Calculated properties

[DD-r2SCANH] ZnP2 in I4122: calculated smallest direct gap = 2.719 eV; vs expt.: ZnP2 (P43212): smallest direct gap 2.46 eV (at an unstated temperature)
[PBEsol0] LaHCl2 in P63/mmc: calculated band gap = 6.2 eV
[HSE06] ordered BaSe0.25Te0.75 in Pmmm, (001) in-plane biaxial strain of -1.6%: calculated smallest direct gap = 2.280 eV
[MACE-MPA-0 (machine-learned potential)] zinc-blende HgSe (remark: without LO-TO splitting): highest zone-center phonon = 104 cm⁻¹; vs expt.: highest zone-centre phonon 132 cm⁻¹ (far-infrared reflectivity)
[SevenNet-l3i5 (machine-learned potential)] Ru2CoAl3 in Cmmm: shear modulus (Hill average) = 76.02 GPa, Young's modulus (Hill average) = 204.9 GPa, Poisson's ratio (Hill average) = 0.348, longitudinal speed of sound in a polycrystal = 6.695 km/s, transverse speed of sound in a polycrystal = 3.234 km/s, elastic Debye temperature = 460.0 K
[PBEsol] SiS2 in Pna21, +1.5% biaxial strain in the (001) plane, other dimensions held: energy relative to the unstrained cell = 1.909 meV/atom, mean in-plane stress, positive in tension = 0.907 GPa
[HSE06] SiGe in P4322, +1.2% uniaxial strain along [001]: calculated smallest direct gap = 1.024 eV
[SevenNet-l3i5 (machine-learned potential)] CsTlK2I4 in P2/m: formation energy = -1.4 eV per atom
[PBEsol] AlB2N3 in Cmc2_1, 8 GPa: volume = 7 Å³ per atom
[WC] Ti3Ru4Ta in Pmmm (remark: doubtful: it includes the strain energy of another functional's geometry): formation energy = -0.7 eV per atom
[BEEF-vdW] BaCaPF in P4/nmm: shear modulus (Hill average) = 13.15 GPa, Young's modulus (Hill average) = 34.92 GPa, elastic constant C11 = 71.85 GPa, elastic constant C12 = 12.38 GPa, elastic constant C13 = 24.30 GPa
[HSE06] AuInSn in Ima2 (remark: without LO-TO splitting): highest zone-center phonon = 142 cm⁻¹
[DD-RSH-CAM] LiGaO2 in I-42d: calculated smallest direct gap = 7.156 eV; vs expt.: LiGaO2 (orthorhombic, Pna21): band gap 5.6 eV
[HSE06+D3(BJ)] Nb2Se3Te in P-6m2: density of states within about 0.4 eV of the Fermi level = 0.660 states/eV per atom, shear modulus (Hill average) = 22.15 GPa, Young's modulus (Hill average) = 58.95 GPa, elastic constant C11 = 125.5 GPa, elastic constant C12 = 76.41 GPa, elastic constant C13 = 19.97 GPa
[PET-OMAD-S (machine-learned potential)] TiNb2CN2 in P-3m1: volume = 10 Å³ per atom
[vdW-DF3-opt1] Sr2ScSbO6 in Fm-3m: volume = 13 Å³ per atom
[LDA] Ti3S2Te4 in P3m1: density of states within about 0.2 eV of the Fermi level = 0.520 states/eV per atom
[PBEsol] Ba6HfO8 in Fm-3m: calculated smallest direct gap = 2.573 eV
[HSE06] TaNbCo3Cu in R3m, ε_biax = +3% in the (0001) plane, all other strains zero: calculated band gap = 0.0 eV
[HSE06] NbSi2 in Cmcm: lowest optical phonon at the zone centre (negative if imaginary) = 107.0 cm⁻¹
[r2SCAN] KAsF6 in R-3, using the KPF6 cell parameters (remark: without LO-TO splitting): highest zone-center phonon = 685 cm⁻¹; vs expt.: unstrained KAsF6 (R-3): highest zone-centre phonon 703 cm⁻¹ (powder, infrared absorption)
[r2SCAN] ZrMo3N2 in Amm2: formation energy = -0.6 eV per atom
[r2SCAN] MgLa2GeO6 in R-3, uniaxial [11-20] strain of +1%: mean electronic relative permittivity = 4.388, long-wavelength refractive index (mean over directions) = 2.095
[HSE06] TaGeSi in C2/c: density of states within about 0.2 eV of the Fermi level = 0.208 states/eV per atom